{"compound": "LiO2Ti", "space_group": "Pmc2_1", "method": "r²SCAN", "width of the hyperbolic energy window [eV]": 0.10, "C* value in CIELAB colour space": 62, "lightness L*": 61, "CIELAB red–green component": 3, "b* value": 62, "α_sol (flat surface) [%]": 68}
{"compound": "Li2CuAs", "space_group": "F-43m", "system": "temperature: 300", "method": "Boltzmann equation in PET-MAD, on a structure that the potential relaxed and DFT didn't", "mean LTC at 300 K (phonon Boltzmann equation, machine-learned force field) [W/(m K)]": 2.81, "κL along the highest-κL direction (BTE, MLIP, 300 K) [W/(m K)]": 2.81, "MLIP-BTE phonon thermal conductivity at 300 K, minimised over all directions [W/(m K)]": 2.81, "ratio of maximum to minimum directional lattice thermal conductivity at 300 K from the Boltzmann transport equation with a machine learning interatomic potential": 1.00, "average isotopically pure lattice thermal conductivity at 300 K (BTE, machine-learning potential) [W/(m K)]": 2.85, "avg. phonon linewidth/frequency (300 K, BTE, ML potential) [%]": 3.21}
{"compound": "Au5Cs2In8", "space_group": "P3m1", "method": "GGA-PBEsol", "phonon-limited resistivity along the most conductive direction at 300 K, including spin-orbit coupling [micro-ohm cm]": 23.02, "resistivity anisotropy ρ_max/ρ_min with SOC": 85.15, "electrical resistivity due to phonon scattering at 77 K in the Ziman approximation, with spin-orbit interaction [micro-ohm cm]": 7.52, "phonon-limited TCR at 300 K with SOC [% per K]": 0.342, "electron transport lifetime τtr at 300 K (Drude model, SOC included) [fs]": 11.8, "PBEsol plasma energy including spin-orbit coupling [eV]": 3.48}
{"compound": "Lu3Se4", "space_group": "C2/m", "method": "r2SCAN+rVV10, from the Fermi surface", "directionally averaged Drude plasma energy [eV]": 3.55}
{"compound": "Mg2MnO8Ti3", "space_group": "R3m", "method": "r²SCAN", "remark": "metallic, and in good metals electrons carry most of the heat", "mean sound velocity (Debye average) [km s⁻¹]": 4.55, "longitudinal sound velocity along the fastest direction [km s⁻¹]": 8.51, "minimum sound velocity over all directions [km s⁻¹]": 3.39, "characteristic acoustic impedance of the polycrystalline material [MRayl]": 32.7, "minimum lattice thermal conductivity at 300 K (Cahill model) [W/(m K)]": 1.38}
{"compound": "CaN2O2Y3", "space_group": "R-3m", "system": "(0001) face", "method": "r²SCAN", "E_vac − EF [eV]": 3.46}
{"compound": "Al3CoO24W4Y4", "space_group": "P1", "method": "r2SCAN+rVV10", "elastic shear modulus [GPa]": 112, "tensile modulus [GPa]": 282}
{"compound": "Cu3S2Tl", "space_group": "P-3m1", "system": "temperature: 900, bands: hse06, carriers: holes, doping: 19", "method": "r2SCAN's bands fitted to HSE06's (with spin-orbit coupling)", "energy gap Eg of the band structure used, at the HSE06+SOC level [eV]": 1.66}
{"compound": "Tl2GaTi(AsO4)3", "space_group": "Cc", "method": "HSE", "calculated minimum direct band gap [eV]": 2.85}
{"compound": "YOBr", "space_group": "P4/nmm", "method": "HSE", "calculated minimum direct band gap [eV]": 5.77}
{"compound": "CeHf7O16", "space_group": "P-1", "method": "HSE", "calculated bandgap [eV]": 3.83}
{"compound": "Mn2Si", "space_group": "P4/nmm", "method": "r²SCAN", "ρ [g/cm³]": 5.57, "energy relative to the most stable decomposition products [meV atom⁻¹]": 79, "atomization energy per atom [eV atom⁻¹]": 3.98, "total DOS at the Fermi energy [per eV per atom]": 0.38, "experiment": "Mn2Si (phase not stated): density 6.2 g/cm³ (288 K)"}
{"compound": "C2MoZr", "space_group": "R3m", "method": "r²SCAN", "ρ [g/cm³]": 7.51, "energy relative to the most stable decomposition products [meV atom⁻¹]": 120, "atomization energy per atom [eV atom⁻¹]": 7.11, "total DOS at the Fermi energy [per eV per atom]": 0.03}
{"compound": "MgMo2O5", "space_group": "Cmcm", "method": "r2SCAN+U", "elastic shear modulus [GPa]": 60, "tensile modulus [GPa]": 160}
{"compound": "Ag2CuTaTe4", "space_group": "P-42m", "system": "temperature: 600, bands: hse06, carriers: electrons, doping: 19", "method": "AMSET without the carriers' screening of phonons (r2SCAN's bands fitted to HSE06's, with spin-orbit coupling)", "Seebeck coefficient calculated with AMSET at 600 K and an electron concentration of 10¹⁹ cm⁻³ [μV/K]": -499, "AMSET power factor at 600 K and optimal electron doping [μW/(cm K²)]": 17.2, "peak n-type thermoelectric power factor S²σ at 600 K along the most favorable axis, from AMSET [μW/(cm K²)]": 22.5, "AMSET n-type PF_best/PF_worst at 600 K and the optimal doping for the best axis": 1.6, "peak n-type ZT at 600 K with an assumed lattice thermal conductivity": 0.75}
{"compound": "Hg2MgSe3", "space_group": "Cmc2_1", "method": "r2SCAN+rVV10", "ρ [g/cm³]": 6.56, "energy relative to the most stable decomposition products [meV atom⁻¹]": 36, "atomization energy per atom [eV atom⁻¹]": 2.51}
{"compound": "Be2Ga2O5", "space_group": "Ima2", "method": "r2SCAN, harmonic", "min ω_opt(Γ) (r2SCAN, < 0 if imaginary) [1/cm]": 110, "frequency of the top phonon branch at Γ at the r2SCAN level, ignoring LO-TO splitting [1/cm]": 874, "lowest cell-doubling phonon frequency (r2SCAN, negative if imaginary) [1/cm]": 71, "largest imaginary phonon frequency (r2SCAN, given as negative, 0 if none) [1/cm]": 0, "highest r2SCAN phonon frequency [1/cm]": 1023, "r²SCAN mean phonon frequency [1/cm]": 475}
{"compound": "IrScSi", "space_group": "Pnma", "method": "r²SCAN", "calculated bandgap [eV]": 0.00}
{"compound": "ordered CsW1.5Mo1.5Te3", "space_group": "P-6", "method": "r2SCAN+rVV10", "magnetic moment [μB per atom]": 0.00}
{"compound": "Fe5O6", "space_group": "P2_1", "method": "r2SCAN+U", "formation energy from the elements [eV atom⁻¹]": -1.53}
{"compound": "GaGeN3Zn", "space_group": "P2_1", "method": "HSE", "calculated bandgap [eV]": 3.13, "experiment": "GaGeN3Zn (alloy, P63mc): band gap 3.03 eV (diffuse reflectance)"}
{"compound": "wurtzite MgS", "system": "(21-30) face", "method": "r2SCAN+rVV10", "specific surface energy [J/m^2]": 0.76}
{"compound": "KHTe", "space_group": "Pbca", "system": "(302) surface", "method": "r2SCAN+rVV10", "specific surface energy [J/m^2]": 0.21}
{"compound": "Re3TiW6", "space_group": "P4/nmm", "method": "r²SCAN", "magnetic moment [μB per atom]": 0.00}
{"compound": "Ba2O5W", "space_group": "P4mm", "method": "r²SCAN", "magnetic moment [μB per atom]": 0.00}
{"compound": "Li2Ni2O6TiZn", "space_group": "C2/m", "method": "r²SCAN", "formation energy from the elements [eV atom⁻¹]": -2.05}
{"compound": "CoNiSi4", "space_group": "R-3m", "system": "spin-orbit: if heavy", "method": "linear response in r2SCAN", "electron-phonon coupling parameter λel-ph": 0.22}
{"compound": "TaAu2", "space_group": "P6/mmm", "system": "(30-31) surface", "method": "r2SCAN+rVV10", "E_vac − EF [eV]": 4.82}
{"compound": "ordered SnSe0.5S0.5", "space_group": "Pmn2_1", "system": "temperature: 900, bands: hse06, carriers: holes, doping: 19", "method": "phonons at Γ and the response to a field (r2SCAN)", "εs (AMSET input)": 24.0, "effective polar phonon frequency in energy units [meV]": 26}
{"compound": "K3CoO4", "space_group": "P213", "system": "no spin", "method": "r2SCAN+U", "formation energy from the elements [eV atom⁻¹]": -1.33}
{"compound": "Ni3ZnGe2", "space_group": "P6/mmm", "method": "GGA-PBEsol", "ρ [g/cm³]": 7.83, "energy relative to the most stable decomposition products [meV atom⁻¹]": 24, "total DOS at the Fermi energy [per eV per atom]": 0.59}
{"compound": "MnSn(BO3)2", "space_group": "R-3", "method": "r2SCAN+U", "ρ [g/cm³]": 4.77, "energy relative to the most stable decomposition products [meV atom⁻¹]": -22, "experiment": "density 4.73 g/cm³ (tusionite, dolomite type, measured specific gravity)"}